Calculated properties

Ca₂Ga₂O₅ [Ima2], manganese substituting for calcium, 1 of 8 replaced
functional: HSE06
lattice parameter a: 14.51 Å
unit-cell edge length b: 5.559 Å
c-axis length: 5.362 Å
average of the 7 shortest interatomic distances from the doping site: 2.396 Å
change in cell volume per atom: -0.776 %

LaVO4 [P21/c], Rh substituting for V, 1 in 4
functional: GW (G₀W₀@r²SCAN)
calculated maximum gap around the Fermi energy: 2.881 eV
calculated occupied-unoccupied gap: 2.881 eV
observed: undoped LaVO4 (monoclinic monazite, P21/c): band gap 3.4 eV (powder, 300 K, diffuse reflectance)

SiBiTe3, sheet
functional: r2SCAN
ionization potential (IP): 5.5 eV

Cd₇MgS₄Se₄ [P1], neutral missing cadmium atom (site 3 of 7), supercell of 32 atoms
functional: MS-PBEl
calculated maximum gap around the Fermi energy: 1.611 eV
calculated occupied-unoccupied gap: 0.000 eV

AuNiPd₂ [R3̄m]
functional: PBEsol
lowest optical-branch frequency at the BZ center (negative for an imaginary mode): 59.08 cm⁻¹

IrNiY₂ [Fm3̄m]
functional: r2SCAN
volume per atom: 20 Å³ per atom

AlAuCu [Ama2], indium substituting for gold, 1 of 12 replaced
functional: PBEsol
DOS within ~0.4 eV of E_F: 0.241 states/eV per atom

Ge₄MoNb [C2/m]
functional: PBEsol
volume per atom: 15 Å³ per atom

AuPdSbSn (112̄0) surface [P3m1], 6.3 Å thick
functional: LDA
DOS within ~0.2 eV of E_F: 0.667 states/eV per atom

PdRh, slab cut parallel to the (112̄0) plane, approximately 10 Å thick
functional: HSE06
DOS within ~0.2 eV of E_F: 0.938 states/eV per atom

Ge₃Se₃SnTe (112̄0) surface [R3m], 4.0 Å thick
functional: LDA
electron affinity χ: 4.2 eV

MoS₂Te₂Zr [P3m1], neutral missing zirconium atom, supercell of 24 atoms
functional: HSE06
DOS within ~0.4 eV of E_F: 0.205 states/eV per atom